Simulation summary

monoclinic AuInI2 (space group C2/m) (+1% strain along the [100] axis, no transverse cell relaxation) was studied in hybrid DFT (HSE06), where its computed smallest valence-to-conduction band gap at the same k-point equals 2.031 eV, its E(ε) − E(0) equals 0.325 meV/atom and its uniaxial normal stress (compression negative) equals 0.244 GPa.

When Mg2Si (Fm-3m) is measured, the smallest direct gap is 2.1 eV (fluorite, Γ15 to Γ1 transition, from optical spectra). Within PBEsol+D3(BJ), cubic magnesium silicide (space group Fm-3m) (remark: doubtful: the gap is so narrow that the bands may be crossed or inverted) is found to have a computed smallest valence-to-conduction band gap at the same k-point of 2.085 eV.

tetragonal CuMgTeF (space group P4/nmm) was studied in HISS+SOC, where its computed smallest valence-to-conduction band gap at the same k-point equals 1.452 eV.

rhombohedral YNaSeTe (space group R3m) (at the lattice parameters of NaBiSeTe) was studied in hybrid DFT (HSE06), where its computed smallest valence-to-conduction band gap at the same k-point equals 3.179 eV.

Within SCAN, tetragonal In2LiNaSe4 (space group I-4) is found to have a computed smallest valence-to-conduction band gap at the same k-point of 1.957 eV.

Within PBE0-1/3, trigonal Hf2NaN3 (space group P-3m1) is found to have a computed smallest valence-to-conduction band gap at the same k-point of 5.151 eV.

rhombohedral ScIn3O6 (space group R-3) was studied in evGW0@r2SCAN, where its computed smallest valence-to-conduction band gap at the same k-point equals 3.702 eV.

Within DFT-PBEsol, trigonal Ag2SrSe2 (space group P-3m1) is found to have a computed smallest valence-to-conduction band gap at the same k-point of 0.408 eV.

In experiments on CuInS2 (tetragonal, I-42d) at ambient pressure, the band gap is 1.5 eV (direct). chalcopyrite CuInS2 (space group I-42d) (at 3 GPa) was studied in hybrid DFT (HSE06), where its computed smallest valence-to-conduction band gap at the same k-point equals 1.325 eV.

Within HSE12s, rhombohedral ZnCdMgS3 (space group R3m) (+2% strain along the [11-20] axis, no transverse cell relaxation) is found to have a computed smallest valence-to-conduction band gap at the same k-point of 2.897 eV.

Within HISS, trigonal Zn5HgMg2Se8 (space group P3m1) (at the lattice parameters of Mg2HgZn5S8) is found to have a computed smallest valence-to-conduction band gap at the same k-point of 2.353 eV.

orthorhombic Ba4SbCl5 (space group Immm) was studied in GW (G₀W₀@r2SCAN), where its computed smallest valence-to-conduction band gap at the same k-point equals 2.695 eV.

In experiments on unstrained GeO2 (hexagonal, quartz type, P3121), the band gap is 6.6 eV. Within M05, alpha-quartz germanium dioxide (+4.5% [1-100]/[11-20] shear strain) is found to have a computed smallest valence-to-conduction band gap at the same k-point of 6.545 eV.

trigonal AlBN2 (space group P3m1) (+6.75% [11-20]/[1-100] shear strain) was studied in WC, where its computed smallest valence-to-conduction band gap at the same k-point equals 4.639 eV.

Ge2S3 (space group R-3) (-2% uniaxial strain along [0001]) was studied in hybrid DFT (HSE06), where its computed smallest valence-to-conduction band gap at the same k-point equals 0.966 eV.

cubic KCsGeCl6 (space group F-43m) was studied in r2SCANh, where its computed smallest valence-to-conduction band gap at the same k-point equals 3.366 eV.

Within DFT-PBEsol, InAl3BiAs3 (space group Pm) (remark: doubtful: the gap is so narrow that the bands may be crossed or inverted) is found to have a computed smallest valence-to-conduction band gap at the same k-point of 0.088 eV.

rhombohedral aluminum monosulfide (space group R-3m) was studied in TASK, where its computed smallest valence-to-conduction band gap at the same k-point equals 3.340 eV.

cubic LiRb2Sb (space group F-43m) was studied in hybrid DFT (HSE06), where its computed smallest valence-to-conduction band gap at the same k-point equals 1.462 eV.

monoclinic AlGaIn2P3Sb (space group Cm) (biaxial ε∥ = -1%, (001) plane) was studied in optB88-vdW (remark: doubtful: the gap is so narrow that the bands may be crossed or inverted), where its computed smallest valence-to-conduction band gap at the same k-point equals 0.125 eV.

rhombohedral In4HgAs4Se (space group R3m) (at the lattice parameters of HgIn4As4S) was studied in hybrid DFT (HSE06), where its computed smallest valence-to-conduction band gap at the same k-point equals 0.387 eV.

rhombohedral Zn4Cd2S5Se (space group R3m) was studied in DFT (LDA), where its computed smallest valence-to-conduction band gap at the same k-point equals 1.031 eV.

In the lab, unstrained LiNbO3 (R3c) shows a smallest direct gap of 4.0 eV (single crystal, 298 K, direct transition). Within MGGAC, ferroelectric lithium niobate (space group R3c) (+2.4% [0001]/[1-100] shear strain) is found to have a computed smallest valence-to-conduction band gap at the same k-point of 4.126 eV.

trigonal Nb2SrBa3O9 (space group P-3m1) (biaxial ε∥ = -4.5%, (10-10) plane) was studied in r2SCAN+D3(BJ)+SOC, where its computed smallest valence-to-conduction band gap at the same k-point equals 3.354 eV.

tetragonal B4P2AsSb (space group P-4m2) was studied in DFT-PBEsol, where its computed smallest valence-to-conduction band gap at the same k-point equals 0.681 eV.

Mg2Al2Te4Se (space group P-3m1) (-1% uniaxial strain along [1-100]) was studied in HSE06+D3, where its computed smallest valence-to-conduction band gap at the same k-point equals 1.727 eV, its E(ε) − E(0) equals 0.610 meV/atom and its uniaxial normal stress (compression negative) equals -0.647 GPa.

Within DFT-PBEsol, rhombohedral BaNa4As2 (space group R-3m) is found to have a computed smallest valence-to-conduction band gap at the same k-point of 0.619 eV.

rhombohedral BiYMg2O6 (space group R3) was studied in hybrid DFT (HSE06), where its computed smallest valence-to-conduction band gap at the same k-point equals 3.509 eV.

Mg3ZnO4 (space group Cmmm) was studied in GLLB-SC, where its computed smallest valence-to-conduction band gap at the same k-point equals 6.138 eV.

Within DD-r2SCANH, monoclinic Sn2Be2P3As (space group C2) (biaxial ε∥ = +2.4%, (001) plane) is found to have a computed smallest valence-to-conduction band gap at the same k-point of 1.702 eV.

Measurements on unstrained MgGeO3 (Pbca) find an optical gap of 5.68 eV (polycrystal, 295 K, diffuse reflectance). Within DD-r2SCANH, MgGeO3 (space group Cmcm) (on the lattice of MgSiO3) is found to have a computed smallest valence-to-conduction band gap at the same k-point of 7.867 eV.

Within r2SCAN+D3(BJ), rhombohedral NbScMg2O6 (space group R3) is found to have a computed smallest valence-to-conduction band gap at the same k-point of 4.388 eV.